DFT results

M'-type DyO4Ta, +1% biaxial strain in the (010) plane | PET-OMat-S (machine-learned potential) | cell volume per atom 12.7 A^3/atom [measured: unstrained DyO4Ta (P2/c): volume = 12.36 Å³/atom (diffraction)]
ScPb2TaO6 (space group Pmm2) | CHGNet 0.3.0 (machine-learned potential) | cell volume per atom 14.2 A^3/atom
Al3CuO8Sc2 (space group P1, no. 1) | MACE-MPA-0 (machine-learned potential) (remark: doubtful) | cell volume per atom 10.9 A^3/atom
C15 MgZn2 (space group Fd-3m), -1% biaxial strain in the (001) plane | r2SCAN | cell volume per atom 15.8 A^3/atom [measured: unstrained MgZn2 (P63/mmc): volume = 16.23 Å³/atom (diffraction)]
Ge2MnNi3 (space group Pnma, no. 62) | PBE | cell volume per atom 12.7 A^3/atom
MoNbS4 (space group P-6m2, no. 187) | PBE+D3(BJ) | cell volume per atom 17.9 A^3/atom
Hf2N5NbTi2 (space group Cm, no. 8), -1% uniaxial strain along [001] | PBEsol | cell volume per atom 10.4 A^3/atom
Ca2KO10V3 (space group P4/mmm, no. 123) | PBE+U | cell volume per atom 12.7 A^3/atom
ordered BaZr0.5Hf0.5O3 (space group P4/mmm, no. 123) | PBE | cell volume per atom 15.0 A^3/atom
AgVO3 (space group C2/c) | PBE | cell volume per atom 16.1 A^3/atom [measured: volume = 14.08 Å³/atom (diffraction)]
AuClTe2 (space group Cmcm, no. 63) | PBEsol | cell volume per atom 26.2 A^3/atom [measured: volume = 26.16 Å³/atom (diffraction)]
GdNaO2 (space group I41/amd, no. 141), +3% biaxial strain in the (001) plane | PBE | cell volume per atom 14.9 A^3/atom [measured: unstrained GdNaO2 (I41/amd): volume = 14.28 Å³/atom (diffraction)]